DFT results

| Crystal | Space group | Case | Functional | Remark | Result | lab value |
|---|---|---|---|---|---|---|
| ZrSn₃S₆Se₂ | No. 156 | Sb-for-Se substitution (Sb_Se) (next to 3 Zr), 1 of 6 replaced | r2SCAN+D3(BJ) | doubtful: the moment doesn't fit the electron count, so bands are partly filled on this k-mesh | net spin magnetisation per cell 0.750 μB; maximum spin magnetic moment on a single atom 0.252 μB | - |
| HgP₂ | No. 8 | Te-for-P substitution (Te_P) (site 2 of 2), 1 of 24 replaced | DFT (r2SCAN) | doubtful: it includes the strain energy of another functional's geometry | energy of substitution 1.33 eV | - |
| Ba₃In₃Ga₂ | No. 194 | neutral In-on-Ga antisite defect (In_Ga), 32 atoms per supercell | DFT (r2SCAN) | - | density of electronic states g(E) within roughly 0.4 eV on either side of the Fermi level 0.473 states/eV per atom | - |
| Ba₈Sr₆Ir | No. 148 | - | hybrid DFT (HSE06) | - | density of electronic states g(E) within roughly 0.4 eV on either side of the Fermi level 1.011 states/eV per atom | - |
| matlockite-type CaHCl | - | neutral vacancy on the Ca sublattice (V_Ca), 48 atoms per supercell | DD-r2SCANH | doubtful: the run may have ended in a false, metastable or unconverged electronic or spin state | calculated largest gap near EF 4.066 eV; calculated energy separation between the highest filled and lowest empty states 0.000 eV; maximum spin magnetic moment on a single atom 0.291 μB | - |
| Na₂AgP | No. 63 | - | DD-r2SCANH | - | calculated largest gap near EF 1.477 eV; calculated energy separation between the highest filled and lowest empty states 1.477 eV | - |
| BaMg₂MnSe₄ | No. 63 | neutral vacancy on the Mg sublattice (V_Mg), 32-atom simulation cell, with respect to the elemental phases | hybrid DFT (HSE06) | doubtful: it includes the strain energy of another functional's geometry | formation enthalpy 4.64 eV | - |
| Ga₅AlPSb₅ | No. 1 | Se-for-Sb substitution (Se_Sb) (site 5 of 5), 1 of 10 replaced | hybrid DFT (HSE06) | - | calculated largest gap near EF 0.406 eV; calculated energy separation between the highest filled and lowest empty states 0.000 eV | - |
| YV₆Sn₆ | No. 191 | In-for-Sn substitution (In_Sn) (6-fold site), dopant: In, 16.7% | r2SCAN+SOC | - | density of electronic states g(E) within roughly 0.4 eV on either side of the Fermi level 0.634 states/eV per atom | - |
| SrY₂O₄ | No. 63 | Ba-for-Sr substitution (Ba_Sr), 1 of 4 replaced | optB86b-vdW | - | calculated largest gap near EF 3.114 eV; calculated energy separation between the highest filled and lowest empty states 3.114 eV | undoped SrY2O4 (Pnma): band gap 6.1 eV (vacuum-ultraviolet reflectance) |
| YWB₄ (010) | No. 55 | slab thickness = 5.8 Å | DFT (r2SCAN) | - | electron work function 4.28 eV | - |
| MgCdZn₂Te₄ | No. 6 | neutral vacancy on the Zn sublattice (V_Zn) (site 1 of 2), 32 atoms per supercell | DD-r2SCANH | - | calculated largest gap near EF 1.862 eV; maximum spin magnetic moment on a single atom 0.180 μB | - |
| Co₂PtNi₂Al₅ (110) | No. 123 | slab thickness = 6.0 Å | MACE-MPA-0 (machine-learned potential) | - | surface energy σ 1.58 J/m² | - |
| LaZnPO (101) | No. 129 | slab thickness = 3.6 Å | AM05 | doubtful: it includes the strain energy of another functional's geometry | surface energy σ 0.83 J/m² | - |
| Ti2PtPdIn2 | P-6m2 | Pb substituting for In (next to 3 Pd, 2 Pt and 6 Ti), 1 in 12 | N12 | doubtful: it includes the strain energy of another functional's geometry | energy of substitution 0.77 eV | - |
| Hf₄ZrC₅ | No. 139 | neutral interstitial H (Hᵢ), 50-atom simulation cell, with respect to the elemental phases | DFT (PBEsol) | - | formation enthalpy 0.67 eV | - |